* Sn<sub>2</sub>GeSiO<sub>8</sub> [I-4]: RPBE theoretical direct gap E<sub>g</sub>,dir 1.193 eV
* β-quartz SiO<sub>2</sub>: MACE-MPA-0 (machine-learned potential) volume 14.0 Å³/atom; vs measured: volume 13.23 Å³/atom (diffraction)
* GaP [R-3m]: GW (G0W0 from PBE) theoretical bandgap energy 1.28 eV; vs measured: GaP (zincblende, F-43m): band gap 2.27 eV (300 K, indirect)
* WNiP<sub>2</sub> [P-3m1]: DFT (PBEsol) (remark: doubtful) average Fermi velocity 4.958 10⁵ m/s
* LuTaO<sub>4</sub> [I-4m2]: MACE-MPA-0+D3(BJ) (machine-learned potential) lowest zone-center optical phonon frequency (negative if imaginary) 67.55 cm^-1
* W<sub>7</sub>Mo [P-4m2], ε_[001] = +1.6%, uniaxial: PET-OMAD-S (machine-learned potential) volume 16.0 Å³/atom
* CoCl<sub>2</sub>, nanosheet: rVV10 net magnetic moment μ 1.00 μB per atom
* Ge<sub>4</sub>SeTe<sub>3</sub> [C2/m], P = 2 GPa: DFT (r2SCAN) (remark: doubtful: the gap is so narrow that the bands may be crossed or inverted) theoretical bandgap energy 0.11 eV
* ScCu<sub>2</sub>GaO<sub>4</sub> [P-3m1]: r2SCAN0 theoretical bandgap energy 3.55 eV
* ZrMo<sub>2</sub>N<sub>3</sub> [P6<sub>3</sub>22], (11-20) in-plane biaxial strain of +2.4%: DFT (LDA) unit-cell parameter c 5.841 Å, volumetric mass density 8.476 g/cm^3, nearest-neighbor distance averaged over all atoms 2.176 Å, distance from molybdenum to the closest atom in its first coordination shell 2.150 Å, maximum first-shell bond length around molybdenum 2.281 Å, lattice strain Δd/d<sub>0</sub> of the (11-20) planes -2.144 %
* Sn<sub>2</sub>Ge<sub>3</sub>Si<sub>3</sub> [P3m1]: DFT (r2SCAN) (remark: doubtful) DOS near E<sub>F</sub> (about ±0.2 eV) 0.023 states/eV per atom
* CdSiNSb [P3m1], ε = +1.5% along [1-100], all other strain components zero: MACE-MPA-0 (machine-learned potential) lowest zone-center optical phonon frequency (negative if imaginary) 65.26 cm^-1